DFT results

Task: estimate the HSE06@PBE result for hexagonal La₂O₃(0001) (6.2 Å film).
Answer: theoretical energy band gap 5.40 eV
When bulk La2O3 (P-3m1) is measured, the band gap is 6.0 eV (indirect, approximate).

Task: estimate the PET-MAD-S 1.6 (machine-learned potential) result for AsGaInN(112̄0) (P3m1, #156) (3.8 Å film).
Answer: specific surface energy 0.48 J/m^2

Q: What does DFT-PBEsol give for a neutral oxygen vacancy (next to 1 Cd and 3 Zn) in CdMgO₄Zn₂ (P3m1, #156) (32-atom cell, from the pure elements)?
A: The E_f is 3.44 eV.

Task: estimate the PET-OMat-S (machine-learned potential) result for CoCu(100) (C2/m, #12) (4.1 Å film).
Answer: specific surface energy 1.76 J/m^2

Task: estimate the optB86b-vdW result for the (0001) surface of Mn3Fe4 (R-3m) (11.2 Å film) (remark: doubtful: it includes the strain energy of another functional's geometry).
Answer: specific surface energy 3.18 J/m^2

Q: What does DFT-PBE give for N₅Sc₄Y(110) (I4/m, #87) (10.2 Å film) (remark: doubtful: it includes the strain energy of another functional's geometry)?
A: The specific surface energy is 1.76 J/m^2.

Q: What does MACE-MPA-0 (machine-learned potential) give for Mn₃Sn (P6₃/mmc, #194)?
A: The cell volume per atom is 13.9 Å3/atom.

Q: What does PBEsol+D3(BJ) give for Al₃GaP₄ (P4̄3m, #215)?
A: The cell volume per atom is 20.1 Å3/atom.

Q: What does DFT-PBEsol give for a neutral cadmium vacancy in AlC₂CdTi₄ (P6̄m2, #187) (32-atom cell)?
A: The average nearest-neighbor outward relaxation at the defect site is 0.004 Å and the displacement d_max of the most displaced host atom is 0.029 Å.

Task: estimate the DFT-PBEsol result for a gold atom occupying a lead lattice site (site 1 of 3) in PbSe₂Sn (P1, #1) (1 in 6).
Answer: ΔE_sub 1.69 eV

Q: What does DFT-PBE give for a sheet of BiSbS3 (R3m) (1 layer)?
A: The theoretical energy band gap is 0.90 eV.

Q: What does DFT-PBE give for a germanium atom occupying an aluminum lattice site (next to 8 Al, 3 Hf and 1 Nb) in Al₆HfNb (C2/m, #12) (1 in 18)?
A: The DOS near EF (about ±0.4 eV) is 0.241 states/eV per atom.

Q: What does DFT-PBEsol give for bcc Fe(110) (16.0 Å film)?
A: The net magnetic moment μ is 2.31 Bohr magnetons per atom.

Q: What does DFT (LDA) give for Al₄Mg(101̄1) (R3̄m, #166) (5.0 Å film)?
A: The work function is 3.91 eV.

Q: What does DFT (LDA) give for Cd₆S₃SeTe₂ (P3m1, #156)?
A: The lattice parameter along the a axis is 4.240 Å and the c lattice constant is 20.85 Å.

Task: estimate the WC result for antiperovskite Ca₃OPb (Pm3̄m, #221) (remark: doubtful).
Answer: polycrystalline longitudinal sound velocity 4.834 km/s, transverse sound velocity vt of the polycrystalline aggregate 2.994 km/s and Debye temperature (elastic) 349.6 K

Task: estimate the rev-vdW-DF2 result for IrSn₄ (Ccce, #68).
Answer: theoretical energy band gap 0.00 eV
Experiment gives IrSn4 (I41/acd) a band gap of 0 eV (a metal, no gap).

Q: What does DFT (LDA) give for the (10-10) surface of KTlCl2 (P-3m1) (7.5 Å film)?
A: The valence band maximum below the vacuum level is 6.34 eV.

Task: estimate the optB88-vdW result for a tantalum atom occupying a niobium lattice site (site 1 of 2) in GeNbSiTi (Pmmm, #47) (12.5% Ta).
Answer: DOS near EF (about ±0.4 eV) 0.521 states/eV per atom

Q: What does DFT-PBE give for Cd₄SeTe₃(112̄0) (R3m, #160) (4.6 Å film)?
A: The specific surface energy is 0.16 J/m^2.

Task: estimate the HSE06+D3(BJ) result for Al₂GaIn₂P₅(112̄0) (R3m, #160) (6.0 Å film).
Answer: valence band maximum below the vacuum level 5.92 eV

Task: estimate the DFT-PBE result for the (10-10) surface of La2Pd4CdPb (P-3m1) (8.1 Å film) (remark: doubtful: it includes the strain energy of another functional's geometry).
Answer: specific surface energy 1.11 J/m^2

Task: estimate the HSE06@PBE result for O₂Si(101̄0) (R32, #155) (9.3 Å film).
Answer: electron affinity (EA) 3.66 eV
In experiments on O2Si (amorphous), the electron affinity is 0.9 eV (300 K, approximate).

Task: estimate the HSE06@PBE result for a two-dimensional crystal of BN (P6̄m2, #187) (3 layers).
Answer: theoretical energy band gap 5.77 eV
In experiments on BN (P-6m2), the optical gap is 5.83 eV (film, 1 layer, UV-vis absorption).